{"compound": "PRhSc", "space_group": "Pnma", "method": "r²SCAN", "remark": "metallic, and in good metals electrons carry most of the heat", "B/G": 1.86, "longitudinal sound velocity [km s⁻¹]": 6.78, "transverse acoustic velocity [km s⁻¹]": 3.79, "mean sound speed [km s⁻¹]": 4.22, "Debye temperature TD [K]": 509, "lower limit of lattice thermal conductivity [W m⁻¹ K⁻¹]": 1.3, "measured": "PRhSc (P-62m): Debye temperature 287 K (polycrystal, calorimetric, T^3 term of heat capacity)"}
{"compound": "AlCa₅", "space_group": "C2/m", "method": "r²SCAN", "B/G": 1.60, "longitudinal sound velocity [km s⁻¹]": 4.70, "transverse acoustic velocity [km s⁻¹]": 2.74, "mean sound speed [km s⁻¹]": 3.04, "Debye temperature TD [K]": 272, "lower limit of lattice thermal conductivity [W m⁻¹ K⁻¹]": 0.51}
{"compound": "Bi₂La₆Zn", "space_group": "P-62m", "method": "r²SCAN+rVV10", "remark": "metallic, and in good metals electrons carry most of the heat", "B/G": 2.01, "longitudinal sound velocity [km s⁻¹]": 3.21, "transverse acoustic velocity [km s⁻¹]": 1.75, "mean sound speed [km s⁻¹]": 1.95, "Debye temperature TD [K]": 180, "lower limit of lattice thermal conductivity [W m⁻¹ K⁻¹]": 0.36}
{"compound": "O₃Pm₂", "space_group": "P-3m1", "method": "r²SCAN", "B/G": 2.83, "longitudinal sound velocity [km s⁻¹]": 5.25, "transverse acoustic velocity [km s⁻¹]": 2.57, "mean sound speed [km s⁻¹]": 2.89, "Debye temperature TD [K]": 348, "lower limit of lattice thermal conductivity [W m⁻¹ K⁻¹]": 0.95}
{"compound": "CoGa₅", "space_group": "I4/mcm", "method": "r²SCAN", "remark": "metallic, and in good metals electrons carry most of the heat", "B/G": 2.33, "longitudinal sound velocity [km s⁻¹]": 4.58, "transverse acoustic velocity [km s⁻¹]": 2.39, "mean sound speed [km s⁻¹]": 2.68, "Debye temperature TD [K]": 319, "lower limit of lattice thermal conductivity [W m⁻¹ K⁻¹]": 0.84}
{"compound": "LiAs", "space_group": "P21/c", "method": "r²SCAN", "B/G": 1.72, "longitudinal sound velocity [km s⁻¹]": 4.00, "transverse acoustic velocity [km s⁻¹]": 2.29, "mean sound speed [km s⁻¹]": 2.54, "Debye temperature TD [K]": 288, "lower limit of lattice thermal conductivity [W m⁻¹ K⁻¹]": 0.69}
{"compound": "Ta4VSi3", "space_group": "I4/mcm", "method": "r²SCAN", "remark": "metallic, and in good metals electrons carry most of the heat", "B/G": 1.79, "longitudinal sound velocity [km s⁻¹]": 5.77, "transverse acoustic velocity [km s⁻¹]": 3.27, "mean sound speed [km s⁻¹]": 3.63, "Debye temperature TD [K]": 437, "lower limit of lattice thermal conductivity [W m⁻¹ K⁻¹]": 1.1}
{"compound": "AlCo₂Hf₂Ir₂Mg", "space_group": "P-4m2", "method": "r²SCAN", "remark": "metallic, and in good metals electrons carry most of the heat", "B/G": 2.13, "longitudinal sound velocity [km s⁻¹]": 4.80, "transverse acoustic velocity [km s⁻¹]": 2.58, "mean sound speed [km s⁻¹]": 2.88, "Debye temperature TD [K]": 347, "lower limit of lattice thermal conductivity [W m⁻¹ K⁻¹]": 0.91}